Task: estimate the HISS+SOC result for orthorhombic AgAuBaGe₂ [F222].
Answer: calculated band gap E_g 0.00 eV

Q: What does HSE06 give for VRhZn [P4/nmm]?
A: The calculated band gap E_g is 0.00 eV.

Task: estimate the LDA+SOC result for trigonal YLiSTe [P3m1].
Answer: calculated band gap E_g 1.29 eV

Q: What does CAM-B3LYP give for Y2SeOF2 [P4mm]?
A: The calculated band gap E_g is 5.21 eV.

Task: estimate the HSE06+D3(BJ) result for Hf2Se3S [P-3m1].
Answer: calculated band gap E_g 1.25 eV
When Hf2Se3S (alloy, P-3m1) is measured, the band gap is 1.35 eV (300 K, optical absorption edge).

Q: What does HISS+SOC give for In4GaP3As2 [R3m]?
A: The calculated band gap E_g is 0.89 eV.

Task: estimate the LAK result for ZnHgS2 [P-4m2].
Answer: calculated band gap E_g 1.24 eV

Q: What does MS-B86bl give for orthorhombic Si₃C [Pmn2₁] ((100) in-plane biaxial strain of -1.5%)?
A: The calculated band gap E_g is 0.00 eV.